Computed values

Within HSE06@PBE, γ-GaSe [R3m] (+2.4% biaxial strain in (0001), no Poisson relaxation) is found to have a calculated smallest direct gap of 1.186 eV. When unstrained GaSe (R3m) is measured, the band gap is 2.0 eV.
Within AM05, CsTlF<sub>3</sub> [Fm-3m] is found to have a calculated smallest direct gap of 2.672 eV.
PbSnO<sub>2</sub> [P4mm] (under biaxial strain of +3.6% in the (001) plane) was studied in r2SCAN+rVV10, where its calculated smallest direct gap equals 1.915 eV.
GeSi<sub>2</sub>O<sub>6</sub> [C222] was studied in HSE06@PBE, where its calculated smallest direct gap equals 6.623 eV.
Within HSE06@PBE, ordered W<sub>0.75</sub>Mo<sub>0.25</sub>S<sub>2</sub> [P-6m2] (under biaxial strain of -1.5% in the (0001) plane) is found to have a calculated smallest direct gap of 2.289 eV. In experiments on W0.75Mo0.25S2 (alloy, P63/mmc), the band gap is 2.27 eV (1 layer, 300 K, scanning tunnelling spectroscopy).
Within DFT-PBEsol, ordered ZnS<sub>0.5</sub>Se<sub>0.5</sub> [P-4m2] (under biaxial strain of +1.5% in the (001) plane) is found to have a calculated smallest direct gap of 1.288 eV.
MoO<sub>3</sub> [Cmcm] (strained +3.6% in shear between [100] and [001]) was studied in DFT-r2SCAN, where its calculated smallest direct gap equals 1.087 eV. As measured, MoO3 (orthorhombic alpha-MoO3, Pnma) has a smallest direct gap of 3.2 eV (nanostructure, diffuse reflectance spectroscopy).
Within HSE06@PBE, HfO<sub>2</sub> [P4<sub>2</sub>/nmc] (under biaxial strain of +3% in the (110) plane) is found to have a calculated smallest direct gap of 6.402 eV. In the lab, unstrained HfO2 (monoclinic, P21/c) shows a smallest direct gap of 5.61 eV (powder, 300 K, diffuse reflectance).